First-principles data

| Formula | Space group | Functional | Volume [Å³ per atom] | measured |
|---|---|---|---|---|
| RhSBr | F$\bar{4}$3m | r²SCAN | 22.9 | - |
| Au$_{7}$Cu$_{5}$Ba | Imm2 | r²SCAN | 17.0 | - |
| Ir$_{2}$SrSb$_{2}$ | P2$_{1}$/m | r²SCAN | 22.3 | - |
| Ru$_{5}$NiTa$_{6}$ | Immm | r²SCAN | 15.5 | - |
| SrIr3Cu2 | P6/mmm | r²SCAN | 16.8 | - |
| Sr3InN | Pm-3m | r2SCAN+rVV10 | 29.1 | - |
| K3Sr2MoO6 | C2/m | r2SCAN+U | 16.2 | - |
| AgPd$_{2}$Ca$_{4}$ | Cm | r²SCAN | 27.4 | - |
| BaAg2Zn2 | P-1 | r²SCAN | 24.1 | - |
| trigonal barium platinum vanadium oxide (BaPtV2O8) | P-3 | r²SCAN | 14.4 | - |
| Sc2WRu5Si2 | P4/mbm | r²SCAN | 15.1 | - |
| BaPt(CN)$_{4}$·4H$_{2}$O | C2/c | r2SCAN+rVV10 | 11.5 | - |
| MgZnSi2O6 | Pbca | r²SCAN | 10.8 | - |
| Zr$_{2}$MnNaF$_{11}$ | C2/m | r2SCAN+U | 14.7 | volume = 14.37 Å³/atom (293 K, diffraction) |
| NaMoO$_{8}$P$_{2}$ | P2$_{1}$2$_{1}$2$_{1}$ | r2SCAN+U | 12.9 | - |
| FeSr$_{2}$O$_{3}$S | P4/nmm | r²SCAN | 15.2 | - |
| AlLiRb$_{2}$H$_{6}$ | P$\bar{3}$m1 | r²SCAN | 14.6 | - |
| Nb$_{2}$TaTe$_{6}$ | Cm | r2SCAN+rVV10 | 26.7 | - |
| CuSi$_{64}$ | R$\bar{3}$m | r²SCAN | 20.0 | - |
| ordered Cd$_{0.5}$Zn$_{0.5}$S | P3m1 | r²SCAN | 22.4 | - |
| Sn$_{2}$Fe$_{3}$Ge | P6/mmm | r²SCAN | 17.3 | - |
| KCuCm$_{2}$Se$_{4}$ | Cmcm | r2SCAN+rVV10 | 26.3 | - |
| Al$_{2}$Ag$_{8}$Mg | C2/m | r²SCAN | 16.9 | - |
| trigonal RbK2CmV2O8 | No. 164 | r²SCAN | 17.2 | - |